Simulation summary

Formula	Space group	System	observed	Functional	Remark	Highest-frequency Γ mode without LO–TO splitting [cm-1]
In4SnO8	C2/m	-0.8% uniaxial strain along [001]	-	PBEsol	without LO-TO splitting	690
L21 TiCo2Sn	-	-	-	PBEsol	without LO-TO splitting	229
Si2I	R-3m	-	-	rev-vdW-DF2	without LO-TO splitting	486
RhAsSe	P213	at 5 GPa	-	PBEsol	without LO-TO splitting	292
TiSiC2	P-4m2	at 10 GPa	-	r²SCAN	without LO-TO splitting	816
LaZr3	Pmm2	-	-	PBEsol	without LO-TO splitting	154
rock-salt lead sulfide	-	-	highest zone-centre phonon 65.04 cm⁻¹ (300 K, zone-centre TO phonon)	r²SCAN	without LO-TO splitting	41
HfSiGe2O8	C2/m	-	-	PBEsol	without LO-TO splitting	821
AgYPd2	P4/mmm	-	-	PET-OMat-S (machine-learned potential)	without LO-TO splitting	184
MgH4O2Cl2	C2/m	-	-	PBEsol	without LO-TO splitting	3405
RbK2LaBr6	R3	-	-	MACE-MPA-0+D3(BJ) (machine-learned potential)	without LO-TO splitting	154
Ag2ZnPbTe4	I-42m	at 4 GPa	-	PBEsol	without LO-TO splitting	212
BaSrAu2	P4/mmm	-	-	PBEsol	without LO-TO splitting	128
KAsF6 (potassium hexafluoroarsenate)	R-3	-	highest zone-centre phonon 703 cm⁻¹ (powder, infrared absorption)	r²SCAN	without LO-TO splitting	677
SrNbNO2	Ima2	-	-	PET-OMAD-S (machine-learned potential)	without LO-TO splitting	943
Fe6InSi	P4/mmm	-	-	r²SCAN	doubtful: it relaxed to a cell whose proportions differ from the given one's by over 8%; without LO-TO splitting	337
SrGaTaO5	C2/c	-	-	SevenNet-l3i5 (machine-learned potential)	without LO-TO splitting	862
In3BP4	P-4m2	-	-	GFN1-xTB (tight binding)	without LO-TO splitting	570
1T-PdSe2	P-3m1	+0.75% shear strain between [0001] and [1-100]	unstrained PdSe2 (orthorhombic puckered pentagonal layered, Pbca): highest zone-centre phonon 271.5 cm⁻¹ (300 K, Raman)	LDA	without LO-TO splitting	233
TiVN	P4/nmm	-	-	PBEsol	without LO-TO splitting	646
HfZrCN	P4/mmm	-	-	PET-OMAD-S (machine-learned potential)	without LO-TO splitting	571
BiInSb2S6	R3m	-	-	rVV10	without LO-TO splitting	267
Be3MgTe4	P-43m	-	-	GFN1-xTB (tight binding)	without LO-TO splitting	642
Ba3FeBi2O9	P-3m1	+2.25% shear strain between [11-20] and [1-100]	-	PET-OMat-S (machine-learned potential)	without LO-TO splitting	605
Pt7Ni2	P-31m	+1.6% biaxial strain in the (11-20) plane	-	MEAM (force field)	without LO-TO splitting	186
TaMoPt4	Pmmm	-	-	HSE06	without LO-TO splitting	201
Sr2H3Br	P-3m1	on the lattice of Ba2H3Br	-	SOGGA	without LO-TO splitting	822
velikite (Cu2HgSnS4)	-	+1% uniaxial strain along [110]	-	r²SCAN	without LO-TO splitting	342
CdMgZnSSe2	Cc	-	-	PBEsol	without LO-TO splitting	338
Sn3CdO4	Amm2	-	-	r²SCAN+rVV10	without LO-TO splitting	537
1T-niobium ditelluride	P-3m1	-	NbTe2 (monoclinic distorted 1T, C2/m): highest zone-centre phonon 254.1 cm⁻¹ (Raman spectroscopy)	r²SCAN+D3(BJ)	without LO-TO splitting	265
half-Heusler HfIrAs	F-43m	-	-	PBEsol	without LO-TO splitting	179